First-principles data

Formula  Symmetry  experimental value  Method  Remark  Result
hexagonal La<sub>2</sub>O<sub>3</sub>  -  La2O3 (C-form, Ia-3): optical gap 5.6 eV (film, onset of strong absorption, UV absorption edge)  B3LYP  -  calculated least direct gap 5.82 eV
NaBaP3O9  P212121  -  HSEsol  -  calculated band gap 7.49 eV
Na3AlF6  P21/c  a = 5.414 Å (monoclinic alpha phase, 295 K, P21/n setting, diffraction, on the paper's own axes)  r2SCAN+D4  -  lattice constant a 5.339 Å; lattice constant b 5.574 Å; lattice constant c 9.332 Å; cell angle β 124.55 degrees
B1 CrN  -  -  PBE0  -  calculated least direct gap 2.54 eV
wolframite-type MgMoO<sub>4</sub>  P2/c, No. 13  -  r2SCAN+rVV10  -  cohesive energy 5.73 eV per atom
orthorhombic TlHgCl<sub>3</sub>  Pnma, No. 62  -  PBEsol  -  volume 27.3 Å³/atom
PtPb  P63/mmc  a = 4.25, c = 5.46 Å (NiAs type (B8))  r2SCAN  -  lattice constant a 4.328 Å; lattice constant c 5.531 Å
CoSb2O6  P42/mnm  a = 4.649, c = 9.276 Å (powder, neutron diffraction)  r2SCAN+U  -  lattice constant a 4.671 Å; lattice constant c 9.327 Å
matlockite-type SrClF  -  C33 76.8 GPa (ultrasonic and Brillouin scattering), C44 28.7 GPa (ultrasonic and Brillouin scattering), C66 31.5 GPa (ultrasonic and Brillouin scattering)  PBE+D3  -  elastic constant C33 75.8 GPa; elastic constant C44 26.9 GPa; elastic constant C66 29.6 GPa
L12 Zr<sub>3</sub>Al  -  -  BLYP  -  formation energy -0.29 eV/atom
zircon-type ScPO<sub>4</sub>  I4<sub>1</sub>/amd, No. 141  -  SCAN  without LO-TO splitting  highest zone-center phonon frequency 1085 cm-1
L21 Pd<sub>2</sub>HfAl  -  -  PBE+D3  -  formation energy -0.81 eV/atom